w-BN in P6_3mc, external pressure of 4 GPa; DFT (PBE) (remark: without LO-TO splitting); top zone-centre optical mode: 1121 1/cm [lab value: BN (hexagonal, AA' stacking, P63/mmc) at ambient pressure: highest zone-centre phonon 1366 cm⁻¹ (Raman spectroscopy)]
TiNbMo2 intermetallic in P2/m; SevenNet-l3i5 (machine-learned potential) (remark: without LO-TO splitting); top zone-centre optical mode: 250 1/cm
Ti2MoPt intermetallic in Fm-3m; DFT (PBE) (remark: without LO-TO splitting); top zone-centre optical mode: 258 1/cm
wurtzite CdSe in P63mc; DFT (r2SCAN) (remark: without LO-TO splitting); top zone-centre optical mode: 185 1/cm
gallium phosphide (GaP), +2.4% biaxial (001) strain at constant perpendicular cell length; GFN1-xTB (tight binding) (remark: without LO-TO splitting); top zone-centre optical mode: 278 1/cm [lab value: unstrained GaP (zinc blende, F-43m): highest zone-centre phonon 367.3 cm⁻¹ (300 K, Raman scattering)]
hcp Re in P63/mmc; DFT (PBEsol) (remark: without LO-TO splitting); top zone-centre optical mode: 118 1/cm
Co3NiCu3Hg intermetallic in P-6m2; PET-OMat-S (machine-learned potential) (remark: without LO-TO splitting); top zone-centre optical mode: 255 1/cm
CuPt-ordered InGaAs2 in R3m, (0001) biaxial strain, ε = +2%; PBE+D3(BJ) (remark: without LO-TO splitting); top zone-centre optical mode: 246 1/cm